{"compound": "LiNbO3-type OsLiO₃", "space_group": "R3c", "method": "DFT (LDA)", "DOS within ~0.2 eV of E_F [states/eV per atom]": 0.546}
{"compound": "bct In", "method": "WC", "DOS within ~0.2 eV of E_F [states/eV per atom]": 0.448, "average Fermi velocity [10⁵ m/s]": 15.06, "direction-averaged Drude plasma frequency [eV]": 10.69, "free-carrier plasma energy in the ab plane [eV]": 10.86, "ω_p ∥ c [eV]": 10.35, "bulk resistivity × MFP, directional mean [10⁻¹⁶ Ω m²]": 6.966, "experiment": "plasma energy = 10.9 eV (unrestricted Drude plus two-Lorentz fit)"}
{"compound": "Hg₂Y", "space_group": "P6/mmm", "system": "lattice fixed to that of LaHg₂", "method": "DFT-PBEsol", "DOS within ~0.2 eV of E_F [states/eV per atom]": 0.635, "average Fermi velocity [10⁵ m/s]": 6.055}
{"compound": "fcc Ir", "space_group": "Fm-3m", "method": "DFT-PBE", "DOS within ~0.2 eV of E_F [states/eV per atom]": 0.915, "average Fermi velocity [10⁵ m/s]": 7.894, "direction-averaged Drude plasma frequency [eV]": 10.72, "bulk resistivity × MFP, directional mean [10⁻¹⁶ Ω m²]": 3.669, "experiment": "Ir (Fm-3m): product of resistivity and mean free path = 3.8 10⁻¹⁶ Ω m² (film, 295 K, by Fuchs' model, Fuchs-Sondheimer fit of resistivity against thickness)"}
{"compound": "MoHfC₂", "space_group": "P4̄m2", "method": "AM05", "DOS within ~0.2 eV of E_F [states/eV per atom]": 0.491, "average Fermi velocity [10⁵ m/s]": 3.991}
{"compound": "NbSiAs", "space_group": "P4/nmm", "method": "DFT (r2SCAN)", "DOS within ~0.2 eV of E_F [states/eV per atom]": 0.184}
{"compound": "Zr2NbCN2", "space_group": "P3m1", "method": "DFT-PBE", "DOS within ~0.2 eV of E_F [states/eV per atom]": 0.312}
{"compound": "WMo2Pt", "space_group": "P4/mmm", "method": "DFT (r2SCAN)", "DOS within ~0.2 eV of E_F [states/eV per atom]": 0.746, "average Fermi velocity [10⁵ m/s]": 6.262, "Voigt–Reuss–Hill shear modulus [GPa]": 122.7, "Young's modulus (Voigt–Reuss–Hill average) [GPa]": 322.9, "elastic tensor component C11 [GPa]": 386.2, "elastic tensor component C12 [GPa]": 244.8}
{"compound": "Al", "space_group": "Fm-3m", "system": "+2% uniaxial strain along [001]", "method": "DFT (r2SCAN)", "DOS within ~0.2 eV of E_F [states/eV per atom]": 0.360, "average Fermi velocity [10⁵ m/s]": 15.12, "direction-averaged Drude plasma frequency [eV]": 12.37, "free-carrier plasma energy in the ab plane [eV]": 12.26, "ω_p ∥ c [eV]": 12.59, "bulk resistivity × MFP, directional mean [10⁻¹⁶ Ω m²]": 5.374, "experiment": "unstrained Al (Fm-3m): plasma energy = 14.98 eV, plasma energy = 12.5 eV (Drude fit to optical data), plasma energy = 12.5 eV (by fitting optical data), product of resistivity and mean free path = 7.6 10⁻¹⁶ Ω m² (single crystal, by Fuchs' model, residual resistivity against thickness)"}
{"compound": "HfPd2Li", "space_group": "Fm-3m", "method": "DFT (r2SCAN)", "DOS within ~0.2 eV of E_F [states/eV per atom]": 0.562, "average Fermi velocity [10⁵ m/s]": 6.339}
{"compound": "AlB2-type YB₂", "system": "-1.2% equibiaxial strain in (0001)", "method": "LDA (VWN)", "DOS within ~0.2 eV of E_F [states/eV per atom]": 0.341, "average Fermi velocity [10⁵ m/s]": 5.967}
{"compound": "Rh₂Ba", "space_group": "Fd3̄m", "system": "lattice fixed to that of SrRh₂", "method": "DFT-PBEsol", "DOS within ~0.2 eV of E_F [states/eV per atom]": 1.242}
{"compound": "body-centered cubic Ag", "method": "DFT (LDA)", "remark": "doubtful", "DOS within ~0.2 eV of E_F [states/eV per atom]": 0.280}
{"compound": "rock-salt TiC", "space_group": "Fm3̄m", "method": "DFT-PBEsol", "DOS within ~0.2 eV of E_F [states/eV per atom]": 0.149, "direction-averaged Drude plasma frequency [eV]": 3.620, "bulk resistivity × MFP, directional mean [10⁻¹⁶ Ω m²]": 23.13}
{"compound": "Ti₂TaHfN₄", "space_group": "I4̄m2", "method": "DFT (r2SCAN)", "DOS within ~0.2 eV of E_F [states/eV per atom]": 0.416, "Voigt–Reuss–Hill shear modulus [GPa]": 180.3, "Young's modulus (Voigt–Reuss–Hill average) [GPa]": 451.1, "elastic tensor component C11 [GPa]": 661.8, "elastic tensor component C12 [GPa]": 123.2, "elastic tensor component C13 [GPa]": 129.1}
{"compound": "MoNbN₂", "space_group": "P6₃/mmc", "method": "DFT-PBEsol", "DOS within ~0.2 eV of E_F [states/eV per atom]": 0.284, "Voigt–Reuss–Hill shear modulus [GPa]": 249.2, "Young's modulus (Voigt–Reuss–Hill average) [GPa]": 606.7, "elastic tensor component C11 [GPa]": 623.4, "elastic tensor component C12 [GPa]": 189.7, "elastic tensor component C13 [GPa]": 202.1}